DFT results

With r²SCAN, we obtain for Al2NAs (Cm) a heat of formation of -0.78 eV atom⁻¹.
With PBEsol, we obtain for HgPtO₂ (P2₁/c, monoclinic) (+2% uniaxial strain along [010], other dimensions held) an elastic strain energy of 1.917 meV atom⁻¹ and a uniaxial stress (tension positive) of 2.436 GPa.
Calculations on BiAuTe₂ (P3m1, trigonal) with PBE yield a heat of formation of 0.03 eV atom⁻¹.
With PBEsol, we obtain for Ca2TeO5 (C2/c) a volume per atom of 12.8 Å3/atom.
With AM05, we obtain for AlCoO₃ (R-3, rhombohedral) (at 6 GPa) a computed band gap of 1.06 eV.
Calculations on Ti₄CuPd (P4/mmm, tetragonal) (on the lattice of PdCuAl4) with vdW-DF yield a near-Fermi-level density of states (DOS, window half-width ≈ 0.2 eV) of 1.667 states/eV per atom.
With r²SCAN, we obtain for ordered Hf₀.₅Zr₀.₅N (R-3m, rhombohedral) (-2.25% biaxial strain in the (0001) plane, other dimensions held) a near-Fermi-level density of states (DOS, window half-width ≈ 0.2 eV) of 0.281 states/eV per atom and a mean Fermi velocity ⟨vF⟩ of 8.976 10⁵ m/s.
With PBE, we obtain for RuNi3Ge2Si2 (Pm) a near-Fermi-level density of states (DOS, window half-width ≈ 0.2 eV) of 0.253 states/eV per atom.
Calculations on barium monoferrite (Fe₂BaS₄) (+1.6% biaxial strain in the (001) plane) with AM05 yield a net magnetization of 0.00 μ_B/atom.
With HSE06, we obtain for Ti₂BiNaO₆ (P4mm, tetragonal) a computed band gap of 3.79 eV. As measured, Bi0.5Na0.5TiO3 (rhombohedral perovskite, R3c) has a band gap of 3.3 eV.
Calculations on Nb2TiVS8 (Cm) (+3% biaxial strain in the (001) plane) with PBEsol yield a distance from titanium to the furthest atom in its first coordination sphere of 2.498 Å and an out-of-plane strain ε⊥ for the (001) orientation of -1.424 %.
With SCAN, we obtain for ordered GeS₀.₂₅Se₀.₅Te₀.₂₅ (Pm, monoclinic) (-1.5% uniaxial strain along [100]) a computed band gap of 0.74 eV.
Calculations on WTa₂CN₂ (Pm, monoclinic) with PBE (remark: doubtful) yield a near-Fermi-level density of states (DOS, window half-width ≈ 0.2 eV) of 0.141 states/eV per atom.
Calculations on HfSi₄C₅ (R3m, rhombohedral) with PET-MAD-S 1.6 (machine-learned potential) yield a heat of formation of -0.22 eV atom⁻¹.
With PBEsol, we obtain for MoZrN₂ (P-6m2, hexagonal) a lowest zone-center optical phonon frequency (negative if imaginary) of 177.0 cm⁻¹.
Calculations on CdHgSe2 (P-4m2) (-1% biaxial strain in the (001) plane) with HSE06 yield a computed band gap of 0.55 eV.